Calculated properties

Crystal	Space group	Method	Bulk modulus [GPa]	measured
LiIrAl2	Fm-3m	PET-OMat-S (machine-learned potential)	135	-
Cu₂AgN	P4/mmm, No. 123	PET-OMat-S (machine-learned potential)	96	-
SnGeSi₂O₈	C2, No. 5	SevenNet-0 (machine-learned potential)	18	-
GaIn₅PAs₅	Cm, No. 8	MACE-MPA-0 (machine-learned potential)	55	-
KHgAs3O6	R3	MACE-MPA-0 (machine-learned potential)	22	-
α-tin	-	rev-vdW-DF2	38	bulk modulus 43 GPa (diamond cubic (alpha))
Sn₂GeSi	P-4m2, No. 115	MACE-MPA-0 (machine-learned potential)	62	-
Cd3Te3O10	P21	MACE-MPA-0+D3(BJ) (machine-learned potential)	59	-
VTaP₂	Imm2, No. 44	MACE-MPA-0 (machine-learned potential)	202	-
ReWS₆	P4/mmm, No. 123	PET-MAD-S 1.6 (machine-learned potential)	135	-
TaWGe₂Si₂	P4mm, No. 99	MACE-MPA-0 (machine-learned potential)	175	-
ZnTiCSe	R3m	PBE	54	-
tetragonal zirconia	-	PBEsol	191	ZrO2 (phase not stated): bulk modulus 212 GPa
Sr2H2ClBr	P4mm	PBEsol	40	-
CdHg2STe2	P3m1	r2SCAN	44	-
Cd3Hg2S4Se	R3m	Stillinger-Weber (force field)	62	-
Al₃PAs₂	C222₁, No. 20	PET-OMat-S (machine-learned potential)	72	-
GaAlSe3	Cm	MACE-MPA-0 (machine-learned potential)	51	-
Nb₃Ta₂N₅	P-6m2, No. 187	PET-MAD-S 1.6 (machine-learned potential)	280	-
Ir₃RuSi₈	C2/m, No. 12	PET-OMat-S (machine-learned potential)	182	-
RuAsP	Pmn2₁, No. 31	PET-OMat-S (machine-learned potential)	162	-
NbHfCSi	R3m, No. 160	SevenNet-l3i5 (machine-learned potential)	171	-
Sr2TiGeO6	Fm-3m	rigid-ion Morse (force field)	184	-
2H-CuAlO2	P63/mmc	MACE-MPA-0 (machine-learned potential)	168	CuAlO2 (R-3m): bulk modulus 200 GPa (high-pressure X-ray diffraction)
B2 PtSc	Pm-3m, No. 221	PBE	136	-
InBPSb	R3m, No. 160	optB88-vdW	68	-
TaTiN2	P-6	PET-OMat-S (machine-learned potential)	257	-
TaRbCs₂O₈	I-42m, No. 121	LDA	40	-
AlCrTi₄N₂	P-6m2, No. 187	MACE-MPA-0 (machine-learned potential)	154	-
AgMo	P-6m2, No. 187	PBEsol	193	-
Co2PtNi	Cmmm	MACE-MPA-0 (machine-learned potential)	221	-
NiSe	Fm-3m	PBEsol	132	-